compound	symmetry	case	experimental value	functional	remark	result
baddeleyite (zirconia)	-	-	volume = 11.74 Å³/atom (diffraction)	DFT (r2SCAN)	-	volume 11.8 Å³/atom
PdAu	Imm2	-	-	DFT (r2SCAN)	doubtful: the average over energy may be far from the value at the Fermi level itself, and can even change the other way	density of states within about 0.4 eV of the Fermi level 0.658 states/eV per atom
Ba2TiRuO6	Fm-3m	-	-	DFT (PBEsol)	-	volume 12.5 Å³/atom
rock-salt rubidium iodide	#225	1 GPa	RbI (Fm-3m) at ambient pressure: bulk modulus = 10.6 GPa (300 K)	DFT (PBE)	-	bulk modulus 14 GPa
Hf1 S2 Se2 Zr1	-	2D sheet	-	HSE06@PBE	-	electron affinity 4.86 eV
rock-salt SiC	Fm-3m	-	-	WC	doubtful: it includes the strain energy of another functional's geometry	energy relative to the P3m1 structure 690.1 meV/atom
InS	C2/m	-	InS (β, orthorhombic): smallest direct gap = 2.58 eV	hybrid DFT (HSE06)	-	theoretical smallest direct gap 2.103 eV
Li2 Nb1 O6 Ta1	#225	-	-	MACE-MPA-0 (machine-learned potential)	without LO-TO splitting	top optical phonon 957 cm-1